{"formula": "tetragonal LaNbO₄ (lanthanum niobate)", "sg": "#141", "xc": "hybrid DFT (HSE06)", "calculated direct band gap [eV]": 5.918, "lab value": "LaNbO4 (C2/c): optical gap 4.35 eV (from a fit that allows for excitons, at an unstated temperature, by diffuse reflectance, on a powder)"}
{"formula": "cubic Mg₃NP", "sg": "#221", "xc": "hybrid DFT (HSE06)", "calculated direct band gap [eV]": 2.512}
{"formula": "tetragonal AgTlSe₂", "sg": "#122", "case": "using the AgInSe₂ cell parameters", "xc": "HISS", "calculated direct band gap [eV]": 0.311}
{"formula": "CsYBiH", "sg": "P3m1", "xc": "DFT (PBEsol)", "calculated direct band gap [eV]": 1.841}
{"formula": "LaScCN2O2", "sg": "P3m1", "case": "on the lattice of LaYCN2O2", "xc": "hybrid DFT (HSE06)", "calculated direct band gap [eV]": 4.435}
{"formula": "trigonal KAlO₂ (potassium aluminate)", "sg": "#164", "xc": "SCAN0", "calculated direct band gap [eV]": 7.485}
{"formula": "tetragonal Li₂NaTaS₄", "sg": "#111", "xc": "hybrid DFT (HSE06)", "calculated direct band gap [eV]": 4.279}
{"formula": "monoclinic LiAuP₂", "sg": "#12", "xc": "hybrid DFT (HSE06)", "calculated direct band gap [eV]": 2.097}
{"formula": "SrNiF6", "sg": "R-3m", "case": "-4.5% biaxial strain in the (11-20) plane, other dimensions held", "xc": "hybrid DFT (HSE06)", "calculated direct band gap [eV]": 3.773}
{"formula": "trigonal ordered In₀.₅Al₀.₅P", "sg": "#156", "case": "+3% biaxial strain parallel to (0001)", "xc": "hybrid DFT (HSE06)", "calculated direct band gap [eV]": 2.065, "lab value": "In0.5Al0.5P (zincblende random alloy, F-43m): smallest direct gap 2.6 eV (film, low-temperature optical absorption)"}
{"formula": "cubic Cs₂SrOsO₆", "sg": "#225", "xc": "HSEsol", "calculated direct band gap [eV]": 2.383}
{"formula": "monoclinic AsSeCl", "sg": "#11", "xc": "DD-r2SCANH", "calculated direct band gap [eV]": 1.776}
{"formula": "monoclinic AlInGaBAs₄", "sg": "#6", "case": "at 3 GPa", "xc": "DD-r2SCANH", "calculated direct band gap [eV]": 1.125}
{"formula": "Mg2Hg2ZnS5", "sg": "R3m", "xc": "DFT (PBEsol)", "calculated direct band gap [eV]": 0.511}
{"formula": "M-type lutetium tantalate", "sg": "#15", "xc": "AM05", "calculated direct band gap [eV]": 4.022}
{"formula": "InGa4P2As3", "sg": "R3m", "xc": "r2SCANh", "calculated direct band gap [eV]": 1.581}
{"formula": "monoclinic ordered NaAlS₁.₅Se₀.₅", "sg": "#5", "xc": "hybrid DFT (HSE06)", "calculated direct band gap [eV]": 4.453}
{"formula": "monoclinic Cd₃In₃P₃Se₂S", "sg": "#8", "case": "at 1.5 GPa", "xc": "DD-r2SCANH", "calculated direct band gap [eV]": 1.802}
{"formula": "rhombohedral B₄AsSb₃", "sg": "#160", "xc": "hybrid DFT (HSE06)", "calculated direct band gap [eV]": 1.634}
{"formula": "orthorhombic CsSnH", "sg": "#40", "xc": "DD-r2SCANH", "calculated direct band gap [eV]": 1.480}
{"formula": "monoclinic Cs₂WO₂S₂", "sg": "#15", "case": "-1.5% biaxial strain parallel to (001)", "xc": "r2SCAN+rVV10+SOC", "calculated direct band gap [eV]": 3.069}
{"formula": "hexagonal BeO (beryllia)", "sg": "#176", "xc": "DFT (LDA)", "calculated direct band gap [eV]": 6.526, "lab value": "BeO (wurtzite, P63mc): band gap 10.6 eV"}
{"formula": "rhombohedral Y₂LuAlO₆", "sg": "#148", "case": "using the La₂LuAlO₆ cell parameters", "xc": "hybrid DFT (HSE06)", "calculated direct band gap [eV]": 5.735}
{"formula": "rhombohedral Pb₃HgS₂Se₂", "sg": "#160", "xc": "HISS", "calculated direct band gap [eV]": 1.400}
{"formula": "orthorhombic PbLaAuSeTe₂", "sg": "#63", "xc": "hybrid DFT (HSE06)", "calculated direct band gap [eV]": 1.413}
{"formula": "cubic perovskite calcium tin oxide", "xc": "mBJ", "calculated direct band gap [eV]": 4.277}
{"formula": "tetragonal CuInS₂ (copper indium sulfide)", "sg": "#115", "case": "using the CuInSe₂ cell parameters", "xc": "HSE12s", "calculated direct band gap [eV]": 1.030, "lab value": "unstrained CuInS2 (tetragonal, I-42d): band gap 1.5 eV (direct)"}
{"formula": "anatase HfO2", "sg": "I41/amd", "case": "+2% uniaxial strain along [001]", "xc": "PBE0", "calculated direct band gap [eV]": 7.212, "lab value": "unstrained HfO2 (phase not stated): smallest direct gap 5.9 eV"}
{"formula": "tetragonal AlB₃N₄", "sg": "#115", "case": "ε_[110] = +1.5%, uniaxial", "xc": "vdW-DF3-opt1", "calculated direct band gap [eV]": 3.375}
{"formula": "CdZnTe2", "sg": "P3m1", "xc": "Hartree-Fock", "calculated direct band gap [eV]": 7.501}
{"formula": "monoclinic Na₂LaSbTe₄", "sg": "#10", "xc": "MS-B86bl", "calculated direct band gap [eV]": 1.380}
{"formula": "Ba2Sr2AsSbBr2", "sg": "P2/m", "xc": "r2SCAN+D3(BJ)-ATM", "calculated direct band gap [eV]": 1.172}